Calculations on MoSeTe in P-6m2 with LDA (remark: without LO-TO splitting) yield a highest zone-center phonon frequency of 342 cm-1. With PET-OMat-S (machine-learned potential), we obtain for GePbSTe in R3m (remark: without LO-TO splitting) a highest zone-center phonon frequency of 191 cm-1. With r²SCAN, we obtain for rutile O₂Ti (remark: without LO-TO splitting) a highest zone-center phonon frequency of 811 cm-1. Experiment gives O2Ti (P42/mnm) a highest zone-centre phonon of 826 cm⁻¹ (rutile, B2g, highest Raman-active mode). With PBE, we obtain for Na₂O in Pn3̄m (on the lattice of Ag2O) (remark: doubtful; without LO-TO splitting) a highest zone-center phonon frequency of 543 cm-1. With LDA, we obtain for AgZn in Pm-3m (on the lattice of HfZn) (remark: without LO-TO splitting) a highest zone-center phonon frequency of 108 cm-1. Calculations on rock-salt CTa in Fm3̄m with PET-OMat-S (machine-learned potential) (remark: without LO-TO splitting) yield a highest zone-center phonon frequency of 518 cm-1. Calculations on Au₂Th in P6/mmm (at 4.5 GPa) with r²SCAN (remark: without LO-TO splitting) yield a highest zone-center phonon frequency of 152 cm-1. With MACE-MPA-0+D3(BJ) (machine-learned potential), we obtain for inverse perovskite AlNTi₃ (-1.5% uniaxial strain along [110]) (remark: without LO-TO splitting) a highest zone-center phonon frequency of 551 cm-1. With MACE-MPA-0+D3(BJ) (machine-learned potential), we obtain for InSbSe₃ in R3m (+1.5% biaxial strain in the (0001) plane, other dimensions held) (remark: without LO-TO splitting) a highest zone-center phonon frequency of 210 cm-1. Calculations on a two-dimensional crystal of GaKSSe with PBE (remark: without LO-TO splitting) yield a highest zone-center phonon frequency of 181 cm-1. Calculations on HfIn in Pm3̄m with PBEsol (remark: without LO-TO splitting) yield a highest zone-center phonon frequency of 148 cm-1. Calculations on HfPtS₂Se₂ in Pm with PBE+D3(BJ) (remark: without LO-TO splitting) yield a highest zone-center phonon frequency of 327 cm-1. With PBEsol, we obtain for IrRu in P4/mmm (+1.5% shear strain between [001] and [110]) (remark: without LO-TO splitting) a highest zone-center phonon frequency of 186 cm-1. With MEAM (force field), we obtain for CoFe₂Mn in P3m1 (remark: without LO-TO splitting) a highest zone-center phonon frequency of 276 cm-1. With r²SCAN, we obtain for cubic GaP (remark: without LO-TO splitting) a highest zone-center phonon frequency of 362 cm-1. Experiment gives it a highest zone-centre phonon of 364.8 cm⁻¹ (far-infrared ellipsometry). Calculations on NaKHgTe2 in P-4m2 with AM05 (remark: doubtful: it relaxed to a cell whose proportions differ from the given one's by over 8%; without LO-TO splitting) yield a highest zone-center phonon frequency of 168 cm-1. Calculations on NiRb₂Te₂ in Immm (+2% uniaxial strain along [010]) with MACE-MPA-0 (machine-learned potential) (remark: without LO-TO splitting) yield a highest zone-center phonon frequency of 222 cm-1. Calculations on GeIrNi₃Si₃ in Pm with SevenNet-0 (machine-learned potential) (remark: without LO-TO splitting) yield a highest zone-center phonon frequency of 375 cm-1. Calculations on CaCdO₂ in P4/mmm (+3.6% biaxial strain in the (001) plane) with LAK (remark: without LO-TO splitting) yield a highest zone-center phonon frequency of 440 cm-1. Calculations on CaFe₂LaO₆ in Fm3̄m with MACE-MPA-0 (machine-learned potential) (remark: without LO-TO splitting) yield a highest zone-center phonon frequency of 487 cm-1. Calculations on zinc-blende TeZn (+0.75% biaxial strain in the (001) plane) with PBEsol (remark: without LO-TO splitting) yield a highest zone-center phonon frequency of 180 cm-1. When unstrained TeZn (zinc blende, F-43m) is measured, the highest zone-centre phonon is 177 cm⁻¹ (single crystal, 300 K, off-resonance Raman). With PBE, we obtain for PtSiZr in F4̄3m (remark: without LO-TO splitting) a highest zone-center phonon frequency of 254 cm-1. With MACE-MPA-0+D3(BJ) (machine-learned potential), we obtain for Hf₃PtS₃Se₅ in P3m1 (remark: without LO-TO splitting) a highest zone-center phonon frequency of 310 cm-1. Calculations on ordered In₀.₅Ga₀.₅Sb in P3m1 (-3% biaxial strain in the (0001) plane) with PBE (remark: without LO-TO splitting) yield a highest zone-center phonon frequency of 204 cm-1.